Experimentally, Al4CoLa (Pmma) has a volume of 18.40 Å³/atom (diffraction). When Al4CoLa in Pmma, no. 51 (compare: mixture) is calculated with LDA, the DFT-LDA atomic volume is 17.27 Å^3/atom and the E_form calculated within the LDA is -0.542 eV/atom.

Experiment gives Nb6C5 (C2/m) a volume of 12.00 Å³/atom (diffraction). We ran LDA on monoclinic Nb6C5 (compare: mixture) and found that its DFT-LDA atomic volume is 11.76 Å^3/atom and its E_form calculated within the LDA is -0.692 eV/atom.